Computed values

crystal & symmetry & experiment & functional & B$_{0}$ [GPa] \\
\hline
K2HfNbO6 & Fm-3m, no. 225 & - & MACE-MPA-0 (machine-learned potential) & 144 \\
YAgSSe & R-3m & - & PET-MAD-S 1.6 (machine-learned potential) & 67 \\
Pb$_{3}$GeSn$_{2}$ & P3m1 & - & PET-OMat-S (machine-learned potential) & 31 \\
InB$_{3}$N$_{4}$ & Cm & - & GGA-PBEsol & 221 \\
Ba2CdWO6 & I4/m, no. 87 & - & GGA-PBEsol & 131 \\
Zn$_{2}$GaPN$_{4}$ & I$\bar{4}$ & - & optPBE-vdW & 175 \\
TiMnRhSi & F$\bar{4}$3m & - & HSEsol & 259 \\
Ca2Ir3Si & R-3m & - & GGA-PBEsol & 162 \\
Be$_{2}$TeS & P2/m & - & MACE-MPA-0+D3(BJ) (machine-learned potential) & 35 \\
Cd$_{2}$Hg$_{2}$ZnTe$_{5}$ & R3m & - & Stillinger-Weber (force field) & 45 \\
xenotime YPO$_{4}$ & I4$_{1}$/amd & bulk modulus 149 GPa (zircon, 300 K, synchrotron powder XRD) & r²SCAN & 151 \\
Ni$_{2}$SnSb & P$\bar{6}$m2 & - & HSE06 & 129 \\